Simulation summary

At the r²SCAN level, Ti₃NbSi₂Ge₂ in Pmmm (at 8 GPa) shows a volume of 14.7 Å³ per atom.

At the MACE-MPA-0 (machine-learned potential) level, Ti₂N₂O in Cmc2₁ shows a volume of 16.9 Å³ per atom.

At the PBEsol level, the tin silicide SnSi₇ in P3m1 shows a volume of 21.6 Å³ per atom.

According to PBE, the platinum palladium silicide PtPdSi₂ in P2₁/m has a volume of 15.2 Å³ per atom.

At the PBE level, Cr₃Ir intermetallic in Pm-3n (remark: doubtful) shows a volume of 12.5 Å³ per atom. Experiment gives Cr3Ir (Pm-3n) a volume of 12.71 Å³/atom (diffraction).

According to PBEsol, TiTaNbRu₃ intermetallic in Pmm2 (at 2 GPa) has a volume of 14.9 Å³ per atom.

At the LDA level, delta-hafnium(III) nitride (biaxially strained by +1% in the (001) plane) shows a volume of 11.3 Å³ per atom. In experiments on unstrained HfN (Fm-3m), the volume is 11.53 Å³/atom (diffraction).

At the r²SCAN level, MgSc intermetallic in Pm-3m shows a volume of 23.3 Å³ per atom.

According to GFN1-xTB (tight binding), titanium(III) nitride (TiN) (biaxially strained by +1.5% in the (001) plane) has a volume of 9.3 Å³ per atom. Experiment gives unstrained TiN (Fm-3m) a volume of 9.49 Å³/atom (diffraction).

At the PBEsol level, Al₄SbPAs₂ in Pm (+1.5% uniaxial strain parallel to [001]) shows a volume of 23.9 Å³ per atom.

According to r²SCAN, SbBiN₂O in Cc has a volume of 16.5 Å³ per atom.

At the LDA level, GeSi9 in R3m (+1.5% biaxial strain in the (0001) plane) shows a volume of 20.5 Å³ per atom.

At the MACE-MPA-0 (machine-learned potential) level, Pt₃Zn₃Sn₂ intermetallic in Pmm2 (+2% uniaxial strain parallel to [100]) shows a volume of 17.2 Å³ per atom.

At the PET-OMat-S (machine-learned potential) level, TaSb₂VO₁₀ in Amm2 shows a volume of 16.4 Å³ per atom.

According to MACE-MPA-0 (machine-learned potential), Co₂Ni₂Cu₄Al₇ intermetallic in P3m1 (biaxially strained by -2.4% in the (0001) plane) has a volume of 13.6 Å³ per atom.

According to PBE, AuMnC2O6 in R-3 has a volume of 11.3 Å³ per atom.

According to MACE-MPA-0 (machine-learned potential), CoFeNi intermetallic in P3m1 has a volume of 11.3 Å³ per atom.

According to PBE, CuHgSBr in Pmma (biaxially strained by +2% in the (100) plane) has a volume of 25.5 Å³ per atom. Measurements on unstrained CuHgSBr (Pmma) find a volume of 23.77 Å³/atom (diffraction).

According to GFN1-xTB (tight binding), GeSi₅ in Cm (biaxially strained by +2.4% in the (001) plane) has a volume of 24.8 Å³ per atom.

At the MACE-MPA-0 (machine-learned potential) level, NbNi₃ intermetallic in Pm-3m shows a volume of 12.6 Å³ per atom. As measured, NbNi3 (Pmmn) has a volume of 12.32 Å³/atom (diffraction).

According to GFN1-xTB (tight binding), the tin germanide Sn₃Ge₅ in P3m1 (at 2 GPa) has a volume of 26.7 Å³ per atom.

According to PBE+D3(BJ), MgSiPAs in R3m (biaxially strained by -3% in the (0001) plane) has a volume of 21.2 Å³ per atom.

According to PBE+D3, γ-dimagnesium silicate has a volume of 9.6 Å³ per atom. Experimentally, it has a volume of 9.36 Å³/atom (diffraction).

According to r²SCAN, the yttrium gallium oxide YGa₃O₆ in R3 has a volume of 10.6 Å³ per atom.

At the PBE level, the tungsten aluminum nitride WAlN in P4/nmm shows a volume of 12.5 Å³ per atom.

At the SevenNet-l3i5 (machine-learned potential) level, InGaAlN3 in P3m1 (+1.2% uniaxial strain along [11-20]) shows a volume of 12.8 Å³ per atom.

At the LDA level, MgScSe₂I in I-4m2 (at 1.5 GPa) shows a volume of 27.2 Å³ per atom.

At the PBEsol level, VW3Ge2Si6 in Cm (+1% biaxial strain in the (100) plane) shows a volume of 13.8 Å³ per atom.

At the PBE level, sodium nickel dioxide (NaNiO₂) in P6₃/mmc shows a volume of 12.1 Å³ per atom. In experiments on NaNiO2 (C2/m), the volume is 9.98 Å³/atom (diffraction).

According to PBEsol, BiSbTe₃ in R3m (at 6 GPa) has a volume of 28.6 Å³ per atom.

At the PET-OMAD-S (machine-learned potential) level, Ga₅P₂As₃ in R3m shows a volume of 21.6 Å³ per atom.

According to PBEsol, Ti₂SiGe in Pmmm has a volume of 14.8 Å³ per atom.